DFT results

Within r2SCAN meta-GGA, MgAu8Zn2 [C2/m] is found to have an electronic density of states N(EF) with SO coupling of 0.23 per eV per atom.

Within r2SCAN+rVV10, Na3Ag3CdBr8 [R-3m] is found to have a mean Bader charge on sodium atoms of 0.87 e, a mean Bader charge on silver atoms of 0.54 e, a mean Bader charge on cadmium atoms of 1.08 e and a mean Bader charge on bromine atoms of -0.66 e.

La2Ni3RuSb4 [#115] was studied in r2SCAN meta-GGA, where its mean Bader charge on lanthanum atoms equals 1.54 e, its mean Bader charge on nickel atoms equals -0.39 e, its mean Bader charge on ruthenium atoms equals -0.69 e and its mean Bader charge on antimony atoms equals -0.31 e.

Within r2SCAN meta-GGA, SrLaB12 [#123] is found to have a volume per atom of 10.3 Å³ per atom.

Within r2SCAN meta-GGA, AgZn4Ga5 [#12] is found to have a hyperbolic window width of 0.00 eV and an average imaginary part of the interband relative permittivity (800–2500 nm) of 78.

Within r2SCAN+rVV10, Cs3Sr2PaS6 [C2/m] is found to have a number of 5p electrons per cesium atom in filled states of 6.0, a band center ε_5p − E_VBM of occupied Cs states of -7.67 eV, a number of 6d electrons per protactinium atom in filled states of 2.8, a number of 5f electrons per protactinium atom in filled states of 1.6, a band center ε_5f − E_VBM of occupied Pa states of -0.61 eV and a number of 3p electrons per sulfur atom in filled states of 5.0.

Na3HoCl6 [P21/c] was studied in r2SCAN+rVV10, where its B0 equals 25 GPa.

Within r2SCAN meta-GGA, hexagonal Gd2O3 [#164] is found to have a B0 of 145 GPa. When Gd2O3 (Ia-3) is measured, the bulk modulus is 125 GPa (powder, equation of state).

ordered Hf0.5Zr0.5Se3 [#6] was studied in r2SCAN+rVV10, where its me* (3° from [100]) equals 0.14 m_0, its effective mass of electrons at an angle of 3° to the normal of the ab plane equals 3.4 m_0 and its electron mass parallel to the b-axis equals 7.7 m_0.

BaTa2Nb2O6 [#123] was studied in r2SCAN meta-GGA, where its maximum ρλ over the transport axes equals 27.4 ×10⁻¹⁶ Ω m².

ZrPd7Ga2 [#139] was studied in r2SCAN meta-GGA, where its Zr 4d projected DOS at the Fermi level (states/eV per Zr atom) equals 0.48, its Pd 4d projected DOS at the Fermi level (states/eV per Pd atom) equals 0.17, its Ga 4s projected DOS at the Fermi level (states/eV per Ga atom) equals 0.17 and its Ga 4p projected DOS at the Fermi level (states/eV per Ga atom) equals 0.28.

Within r2SCAN+U+rVV10, Cs2WCl2F4 [#12] is found to have a mean Bader charge on cesium atoms of 0.91 e, a mean Bader charge on tungsten atoms of 2.57 e, a mean Bader charge on chlorine atoms of -0.69 e and a mean Bader charge on fluorine atoms of -0.75 e.

Within r2SCAN+rVV10, C10H10Cl4MnN2 [#15] is found to have a formation enthalpy of -0.34 eV/atom.

Hf4FeCo2 [#166] was studied in r2SCAN meta-GGA, where its electronic density of states N(EF) with SO coupling equals 0.57 per eV per atom and its cohesive energy per atom with spin-orbit coupling (SOC) equals 5.58 eV/atom.

AgNbO3 [#148] was studied in r2SCAN + SOC, where its spin-splitting energy ΔE (VB) equals 0.00 meV, its valence-band spin-splitting coefficient α equals 0.00 eV Å, its energy separation of the spin-split conduction bands equals 0.00 meV and its spin-splitting coefficient α for conduction electrons equals 0.00 eV Å.

Ca3AlBi3 [#64] was studied in r2SCAN+rVV10, where its E_above_hull equals 29 meV/atom, its cohesive energy per atom equals 3.39 eV/atom, its crystallographic density Dx equals 5.77 g/cc and its ΔEf with SOC equals -0.784 eV/atom.

SrGaBi [#62] was studied in r2SCAN+rVV10, where its color coordinate L* equals 75, its CIE 1976 a* coordinate equals 0.00, its b* coordinate in CIELAB colour space equals -2 and its C* (CIELAB color) equals 2.

Within r2SCAN meta-GGA, MnAu8Al2 [#2] is found to have a shear modulus of elasticity of 25.7 GPa, an elastic modulus (E) of 72.2 GPa, a Poisson's ratio ν of 0.41, a crystallographic density Dx of 14.7 g/cc, a bulk modulus (K) of 124 GPa and a universal anisotropy index A^U of 1.7.

Within r2SCAN+rVV10, C9H7ClF3NO4S [#2] is found to have a formation enthalpy of -0.58 eV/atom.

Cs2TlCrCl6 [#225] was studied in r2SCAN+U+rVV10, where its formation enthalpy equals -1.78 eV/atom.

CaNb2O3(PO4)2 [#15] was studied in r2SCAN meta-GGA, where its number of 4d electrons per niobium atom in filled states equals 2.5, its band center ε_4d − E_VBM of occupied Nb states equals -3.94 eV, its number of 3p electrons per phosphorus atom in filled states equals 1.0, its band center ε_3p − E_VBM of occupied P states equals -4.96 eV, its number of 2p electrons per oxygen atom in filled states equals 5.0 and its band center ε_2p − E_VBM of occupied O states equals -2.58 eV.

Within r2SCAN+rVV10, K2NaLaBr6 [#14] is found to have an electric field gradient Vzz at K of -0.81 ×10²¹ V/m², an EFG asymmetry parameter η at the K site of 0.61, a magnitude of the K quadrupole coupling constant of 1.18 MHz, a highest zero-field quadrupole resonance frequency of the K nuclei of 0.624 MHz, an electric field gradient Vzz at Na of 0.157 ×10²¹ V/m² and an EFG asymmetry parameter η at the Na site of 0.44.

Pd3Au3Te8 [#166] was studied in r2SCAN+rVV10, where its Pd 4d projected DOS at the Fermi level (states/eV per Pd atom) equals 0.40, its Au 5d projected DOS at the Fermi level (states/eV per Au atom) equals 0.24, its Te 5s projected DOS at the Fermi level (states/eV per Te atom) equals 0.034 and its Te 5p projected DOS at the Fermi level (states/eV per Te atom) equals 0.71.

Within HSE06 hybrid DFT, jarosite-type NaV3(SO4)2(OH)6 is found to have a calculated bandgap of 3.12 eV.